Simulation summary

Crystal & Space group & System & observed & Functional & Volume per atom [Å^3/atom] \\
\hline
ZrHf$_{2}$C$_{2}$N & No. 107 & - & - & DFT (PBE) & 12.4 \\
Zn3InGaO6 & R3m & at 6 GPa & - & WC & 11.5 \\
VTi$_{3}$O$_{8}$ & No. 12 & uniaxial strain ∥ [010]: +3% & - & DFT (PBEsol) & 10.2 \\
HgInGaSe4 & Aem2 & at 1 GPa & - & MACE-MPA-0 (machine-learned potential) & 28.0 \\
HfCrN & Cmmm & - & - & PET-OMat-S (machine-learned potential) & 12.5 \\
ordered GeS$_{0.25}$Se$_{0.75}$ & No. 6 & under biaxial strain of -1% in the (001) plane & - & DFT (LDA) & 20.8 \\
Cr3Se4 & C2/m & no spin & - & DFT (PBEsol) & 15.5 \\
ZrWSi2 & Pmmm & at 3 GPa & - & r²SCAN+rVV10 & 15.6 \\
ZrGe$_{3}$O$_{8}$ & No. 21 & under biaxial strain of -1% in the (100) plane & - & DFT (PBEsol) & 11.3 \\
HfSi2 & P6/mmm & - & HfSi2 (Cmcm): volume 16.23 Å³/atom (diffraction) & DFT (PBEsol) & 16.0 \\
PtCo$_{2}$RuSi$_{8}$ & No. 47 & - & - & DFT (PBEsol) & 13.8 \\
Sn$_{2}$ZnCaO$_{6}$ & No. 146 & - & - & rigid-ion Morse (force field) & 12.3 \\
NiCoSi$_{4}$ & No. 123 & uniaxial strain ∥ [001]: +2% & - & GFN1-xTB (tight binding) & 14.2 \\
Ag$_{2}$AuIr & No. 25 & - & - & DFT (PBE) & 16.8 \\
cadmium sulphide (CdS) & No. 194 & under biaxial strain of +2% in the (11$\bar{2}$0) plane & unstrained CdS (F-43m): volume 24.81 Å³/atom (diffraction) & PBEsol+D3 & 20.1 \\
ordered KTa$_{0.5}$Nb$_{0.5}$O$_{3}$ & No. 123 & - & - & optB88-vdW & 12.9 \\